[LDA] Zr₂SOH₂Br₂ (Pm): enthalpy of formation = -1.76 eV atom⁻¹
[SCAN] NaLaZr₂O₆ (P4/mmm) (remark: doubtful: it includes the strain energy of another functional's geometry): enthalpy of formation = -3.52 eV atom⁻¹
[PBEsol] Ga₅Sn₃ (P4/mmm): lowest optical phonon frequency at Γ (imaginary shown as negative) = 23.31 cm-1
[revTPSS] SrGe₃Te₄ (Pm), lattice fixed to that of BaGe₃Te₄: median optical transition energy = 2.464 eV
[r2SCAN] CdCuAs (I4₁md): enthalpy of formation = 0.07 eV atom⁻¹
[rMGGAC] RuWO₅ (Amm2): electronic DOS in a window of about ±0.2 eV centered on the Fermi energy = 0.233 states/eV per atom
[r2SCAN+SOC] ordered AlSe₀.₂S₀.₈ (Immm): mean atomic volume = 17.8 A^3/atom
[evGW0@r2SCAN] CaSe₂ (C2/c): theoretical min. direct gap = 1.941 eV
[MN15-L] SrPb2Te3 (P-3m1): directional harmonic mean hole mass ⟨1/m_h*⟩⁻¹ = 0.290 m_0, median optical transition energy = 3.231 eV
[PET-OMat-S (machine-learned potential)] Sn₄HgSe₅ (I4/mmm) (remark: without LO-TO splitting): top zone-centre optical mode = 123 cm-1
[r2SCAN] Fe₈GaP₄ (I4/m): net magnetic moment μ = 1.09 μB/atom
[r2SCAN+D3(BJ)] TaSe₂ (R3̄m), biaxial ε_∥ = +1.6%, (0001) plane: mean atomic volume = 23.0 A^3/atom; vs experimental value: unstrained TaSe2 (P63/mmc): volume 21.75 Å³/atom (diffraction)
[PBEsol] FePt₃B₄ (Pmm2): mean atomic volume = 9.9 A^3/atom
[r2SCAN] Ba₂SnO₂Te₂ (P2₁/m): mean atomic volume = 33.8 A^3/atom
[r2SCAN] CaMgO₄ (P1̄), P1̄ ordering, 58% unlike pairs: directional harmonic mean hole mass ⟨1/m_h*⟩⁻¹ = 2.051 m_0, energy relative to the P21/c ordering = 16.25 meV/atom
[r2SCAN] PtMn (P4/mmm), +1% biaxial strain in the (100) plane: net magnetic moment μ = 0.00 μB/atom
[HSE06] Na₂ThSb₂ (P3̄m1), [11̄00]–[112̄0] shear strain: +1.5% (remark: doubtful: the k-points may have missed a band edge, or a crossing of bands): theoretical min. direct gap = 1.603 eV
[r2SCAN-L] Ti₂MoSe₂Te₄ (P3m1) (remark: doubtful: it includes the strain energy of another functional's geometry): enthalpy of formation = -0.68 eV atom⁻¹
[revM06] pyrite-type PbO2 (Pa-3): theoretical min. direct gap = 1.798 eV
[MACE-MPA-0 (machine-learned potential)] ordered RuSi₀.₇₅Ge₀.₂₅ (R3): B_0 = 171 GPa
[r2SCAN] OsPd8 (I4/mmm): density = 12.94 g cm⁻³, average nearest-neighbor distance ⟨d_NN⟩ = 2.715 Å, unit-cell parameter a = 8.269 Å, length of lattice vector c = 3.909 Å, average Os-site bond length (12 nearest neighbors) = 2.731 Å
[r2SCAN+D3(BJ)] C6F6 (P21/c): directional harmonic mean hole mass ⟨1/m_h*⟩⁻¹ = 3.922 m_0
[PET-OMat-S (machine-learned potential)] HfV2In (P4/mmm) (remark: not the ground state): single-crystal elastic constant C44 = 80.72 GPa, Poisson's ratio (Voigt–Reuss–Hill average) = 0.319
[r2SCAN] Pd₃Ni₄ (Imm2), spin-restricted: electronic DOS in a window of about ±0.4 eV centered on the Fermi energy = 2.033 states/eV per atom